{"compound": "Ce2Re3Si5", "space_group": "P4/mnc", "method": "r2SCAN", "density [g/cm³]": 9.58, "energy relative to the most stable decomposition products [meV per atom]": -38, "atomisation energy per atom [eV per atom]": 6.01, "total DOS at the Fermi energy [per eV per atom]": 0.72}
{"compound": "BaSrPb", "space_group": "Pnma, no. 62", "method": "HSE06 with spin-orbit coupling", "calculated Eg [eV]": 0.32}
{"compound": "SrLaCuFeO5", "space_group": "Pmmm, no. 47", "method": "r2SCAN", "density [g/cm³]": 6.18, "energy relative to the most stable decomposition products [meV per atom]": 29, "atomisation energy per atom [eV per atom]": 5.55}
{"compound": "sanguite (potassium trichloridocuprate(II))", "space_group": "P21/c, no. 14", "method": "r2SCAN", "heat of formation [eV per atom]": -1.37, "experiment": "formation enthalpy -667 kJ/mol (single crystal, 298.15 K)"}
{"compound": "Sr2Sb2C6Se5", "space_group": "R-3m", "method": "r2SCAN+rVV10", "compression modulus [GPa]": 58}
{"compound": "PdCrO4", "space_group": "Cmcm, no. 63", "method": "r2SCAN+rVV10", "net spin moment [μB per atom]": 0.00}
{"compound": "Ni(NH3)2I2 (diamminenickel(II) iodide)", "space_group": "P2/m, no. 10", "method": "r2SCAN+rVV10", "largest atomic magnetic moment [μ_B]": 1.47, "saturation magnetisation μ_0M_s [T]": 0.00, "energy advantage of parallel spin alignment over the best alternative arrangement [meV per magnetic atom]": -8}
{"compound": "Sr5Mn5O13", "space_group": "P4/m, no. 83", "system": "gap: own, wavelength: 589, thickness: 500", "method": "r2SCAN+U with independent particles and r2SCAN+U's gap, at long wavelengths", "long-wavelength refractive index (IPA)": 2.79, "independent-particle birefringence Δn in the long-wavelength limit": 0.496}
{"compound": "tetragonal barium molybdate(VI)", "method": "r2SCAN+rVV10", "compression modulus [GPa]": 68, "experiment": "bulk modulus 56 GPa (scheelite, high-pressure synchrotron powder X-ray diffraction)"}
{"compound": "Li5AgAs2", "space_group": "P-6m2, no. 187", "method": "r2SCAN+rVV10", "density [g/cm³]": 3.69, "energy relative to the most stable decomposition products [meV per atom]": 11, "atomisation energy per atom [eV per atom]": 2.85}
{"compound": "K2Zn(CO3)2", "space_group": "R-3m, no. 166", "method": "HSE06", "calculated Eg [eV]": 5.08}
{"compound": "La2Rh17", "space_group": "R-3m", "method": "r2SCAN", "largest atomic magnetic moment [μ_B]": 0.74, "saturation magnetisation μ_0M_s [T]": 0.17, "magnitude of the spin polarisation P at the Fermi energy [%]": 23, "energy advantage of parallel spin alignment over the best alternative arrangement [meV per magnetic atom]": 36}
{"compound": "KScSe2", "space_group": "R-3m", "method": "HSE06", "calculated Eg [eV]": 2.29}
{"compound": "Cs2MnF6 (caesium hexafluoromanganate(IV))", "space_group": "Fm-3m, no. 225", "method": "r2SCAN+rVV10", "density [g/cm³]": 4.22, "energy relative to the most stable decomposition products [meV per atom]": -57, "atomisation energy per atom [eV per atom]": 4.21, "experiment": "density 4.068 g/cm³ (K2PtCl6 type, X-ray density)"}
{"compound": "CsTlCdCl4", "space_group": "P21/m, no. 11", "method": "HSE06", "calculated Eg [eV]": 4.83}
{"compound": "Tl3PrTe4", "space_group": "R-3m", "method": "r2SCAN", "remark": "4f levels left out", "calculated Eg [eV]": 0.00}